DFT results

4H-CSi
functional: GFN1-xTB (tight binding)
remark: without LO-TO splitting
ω_max(Γ): 759 1/cm
lab value: CSi (3C (zinc blende), F-43m): highest zone-centre phonon = 797.5 cm⁻¹ (292 K, FTIR reflectance)

S3TeW2 in P3m1, +0.5% [1-100] uniaxial strain
functional: rev-vdW-DF2
average volume per atom: 19.7 Å³/atom

B3NP2 in Imm2, +2% biaxial strain in the (100) plane
functional: GGA-PBEsol
cell length a: 2.978 Å
lattice parameter b: 9.192 Å
c lattice constant: 4.319 Å
density ρ: 3.045 g cm⁻³
average distance from each atom to its closest neighbor: 1.732 Å
distance from nitrogen to the closest atom in its first coordination shell: 1.598 Å

AlAs3GaIn in Imm2, under biaxial strain of +3% in the (100) plane
functional: GGA-PBE
cell length a: 4.093 Å
lattice parameter b: 4.288 Å
c lattice constant: 18.21 Å
density ρ: 4.534 g cm⁻³
average distance from each atom to its closest neighbor: 2.551 Å
distance from indium to the closest atom in its first coordination shell: 2.674 Å

eta carbide (CFe2), spin polarisation off
functional: WC
remark: doubtful: it includes the strain energy of another functional's geometry
energy difference E − E(FM start): 132.1 meV per Fe atom

O9Pb3Ti2Zr in Pmm2, under biaxial strain of +3% in the (010) plane
functional: vdW-DF-C09
remark: doubtful
conduction-band effective mass: 1.01 m0

TiPTe3, sheet
functional: GGA-PBEsol
calculated E_g: 0.00 eV

HfZrS4 in P3m1
functional: rev-vdW-DF2
ΔH_f: -1.71 eV per atom